{"compound": "Ga₃SiCN₃", "space_group": "Pm", "method": "DFT-HSE06", "net spin moment [Bohr magnetons per atom]": 0.00}
{"compound": "KGdS₂", "space_group": "R3̄m", "method": "DFT-HSE06", "computed direct band gap [eV]": 3.30, "bandgap calculated with spin–orbit coupling (SOC) [eV]": 3.25, "lab value": "KGdS2 (R-3m): optical gap = 3.76 eV (at room temperature, from photoluminescence excitation spectra, on an Eu-doped single crystal)"}
{"compound": "matlockite-type barium chlorofluoride", "space_group": "P4/nmm", "method": "r²SCAN+rVV10", "G [GPa]": 22, "elastic modulus [GPa]": 57}
{"compound": "NbGaGe(100) slab", "space_group": "Fdd2", "system": "slab: large", "method": "RPBE", "H adsorption energy (RPBE) [eV]": -0.20}
{"compound": "pyrochlore lutetium dititanate", "space_group": "Fd3̄m", "method": "DFT-r2SCAN", "density [g/cc]": 7.41, "decomposition energy (negative if stable) [meV per atom]": 19, "cohesive energy [eV atom⁻¹]": 7.04, "lab value": "density = 7290 kg/m³, or 7.29 g/cm³"}
{"compound": "Zr₂Cd₃In₃", "space_group": "Pmmm", "method": "DFT-r2SCAN", "G [GPa]": 52, "elastic modulus [GPa]": 130}
{"compound": "Ba₂PdO₃", "space_group": "Immm", "system": "neutral O-site vacancy (V_{O})", "method": "DFT-r2SCAN", "ΔM_tot per vacancy [Bohr magnetons]": 0.00}
{"compound": "Ni3InN", "space_group": "Pm-3m", "system": "neutral N vacancy", "method": "DFT-PBEsol", "ΔM_tot per vacancy [Bohr magnetons]": 0.00}
{"compound": "Ag₂CdSnS₄", "space_group": "Pm", "method": "r²SCAN+rVV10", "formation energy [eV atom⁻¹]": -0.37, "lab value": "Ag2CdSnS4 (phase not stated): formation enthalpy = -383.3 kJ/mol (298 K)"}
{"compound": "LiAgIn₂S₄(101) slab", "space_group": "I4̄", "method": "r²SCAN+rVV10", "specific surface energy [J/m^2]": 0.61}
{"compound": "TlIn5Se7", "space_group": "P21/m", "method": "r²SCAN+rVV10", "density [g/cc]": 6.52, "decomposition energy (negative if stable) [meV per atom]": -10, "cohesive energy [eV atom⁻¹]": 3.31}
{"compound": "CaScO(BO₃)", "space_group": "Pnma", "system": "(210) slab", "method": "DFT-r2SCAN", "energy of adsorption of H₂O at a metal or metalloid ion site [eV]": -1.13, "energy of adsorption of NH₃ at a metal or metalloid ion site [eV]": -0.97, "cation-site adsorption energy of H₂O relative to that of NH₃ [eV]": -0.16}